Q: What does r2SCAN give for TbGa3(BO3)4 in R32?
A: The volume per atom is 10 Å^3/atom.

Task: estimate the r²SCAN+rVV10 result for Ba-I.
Answer: volume per atom 63 Å^3/atom
In the lab, Ba (Im-3m) shows a volume of 62.50 Å³/atom (5 K, diffraction).

Q: What does r2SCAN give for Cu3Gd3Sb4 in I-43d?
A: The volume per atom is 22 Å^3/atom.

Q: What does r2SCAN give for Zn2CdS3 in Cc?
A: The heat of formation is -0.9 eV/atom.

Task: estimate the optB86b-vdW result for MgAl2Ge2 in P-3m1.
Answer: heat of formation -0.1 eV/atom

Q: What does r²SCAN with independent particles and HSE06's gap give for W2Ba3O9 in R-3c?
A: The Abbe coefficient is 35.8, the variation of the optical absorption onset with polarisation is 0.08 eV, the high-frequency dielectric constant ε∞ in the independent-particle approximation is 4.08, the theoretical maximum solar cell efficiency for a film 500 nm thick is 0.0 % and the optical absorption coefficient α at 589 nm is 0.00 per μm.

Task: estimate the an independent-particle absorption spectrum (r²SCAN+rVV10, shifted to HSE06's gap) result for RhAgK2Br6 in P-3m1.
Answer: calculated absorption onset offset E_onset − Eg 0.22 eV, birefringence Δn at 589 nm 0.030 and n(589 nm) 2.11

Task: estimate the r²SCAN+rVV10 result for In2Pd2Ba in P4/nmm.
Answer: net magnetic moment μ 0.0 μ_B/atom

Task: estimate the optB86b-vdW result for K3BrCl2 in P-3m1.
Answer: volume per atom 32 Å^3/atom

Task: estimate the r2SCAN result for LiHfON in P4/mmm.
Answer: volume per atom 10 Å^3/atom

Q: What does the Boltzmann equation for a metal (on r²SCAN's electron-phonon coupling, with PBEsol's spin-orbit correction) give for HfY4N5 in I4?
A: The electron λ_mfp (300 K, r2SCAN, any SOC correction applied) is 11.1 nm, the phonon-limited electrical resistivity at 300 K (r2SCAN, including any spin-orbit correction) is 22.88 uOhm cm, the r2SCAN resistivity of a square wire of width 8 nm at 300 K, including any spin-orbit correction is 41.3 uOhm cm, the r2SCAN Drude scattering time τ of electrons at 300 K, including any SOC correction is 13.1 fs, the resistivity anisotropy ρ_max/ρ_min is 1.18 and the lowest principal resistivity ρ_min at 300 K (phonon scattering only) is 20.57 uOhm cm.

Task: estimate the r2SCAN result for CaGeN in C2/m (temperature: 300).
Answer: four-phonon contribution to the total scattering rate of heat-carrying phonons at 300 K (BTE, r2SCAN) 8.2 % and r2SCAN BTE mean free path Λ50 at 50% thermal conductivity accumulation at 300 K 23.5 nm

Q: What does r2SCAN give for CaSr2O3 in P-3m1?
A: The volume per atom is 16 Å^3/atom.

Q: What does r²SCAN+rVV10 give for ordered AgIn0.5Al0.5Se2 in I-4?
A: The volume per atom is 26 Å^3/atom.

Q: What does r2SCAN give for a (11-23)-oriented surface of keithconnite (Pd20Te7)?
A: The surface formation energy is 0.9 J m⁻².

Q: What does r2SCAN give for Ti2BN in Cmcm?
A: The spread of the SC gap Δ(k) over the FS (r2SCAN, incl. any SOC correction) is 251 %, the defect-free London length λL calculated with r2SCAN, including the spin-orbit correction if any is 61 nm, the superconducting coherence length in the clean limit is 1173 nm, the λep⟨(ħω)²⟩ in r²SCAN, including any correction for spin–orbit coupling is 760 meV² and the logarithmic moment ω_log of the Eliashberg spectral function at the r2SCAN level, after any spin-orbit correction is 34.9 meV.